First-principles data

Compound; Symmetry; System; Method; Phonon-limited resistivity at 300 K [μΩ cm]; measured
B1 LaS; -; -; DFT (r2SCAN); 18.2; resistivity 25 μΩ cm (cubic)
B2 CuPd; -; +1% uniaxial deformation along [110]; DFT-PBEsol; 4.5; unstrained CuPd (Pm-3m): resistivity 5.48 μΩ cm (polycrystal, 295 K, resistometry)
RuCuTi2; P4/mmm; on the lattice of RuCuAl2; DFT (r2SCAN); 39.1; -
Mo₃Ta₂; R3̄m; -; DFT-PBEsol; 5.5; Mo0.6Ta0.4 (alloy, Im-3m): resistivity 21.2 μΩ cm (273 K, dc four-probe)
K; Im-3m; -; DFT (r2SCAN); 3.4; resistivity 7.19 μΩ cm (293 K)
AlB2-type B₂Zr; -; -; DFT (r2SCAN); 5.2; resistivity 9 μΩ cm
rock-salt AsSc; Fm3̄m; 4 GPa; DFT-PBEsol; 12.1; AsSc (Fm-3m) at ambient pressure: resistivity 219 μΩ cm (powder, 300 K, four-lead)
LaRuSi₃; I4mm; -; DFT-PBEsol; 23.3; -
NiAs-type ScTe; P6₃/mmc; -2.4% uniaxial deformation along [0001]; DFT-PBEsol; 45.9; -
HfN₂Ti; P4/mmm; 1/1 superlattice; DFT (r2SCAN); 24.4; -
CuAl5; P2/m; on the lattice of AgAl5; DFT-PBEsol; 7.9; -
AgAl₃; P3̄m1; -; DFT (r2SCAN); 5.3; -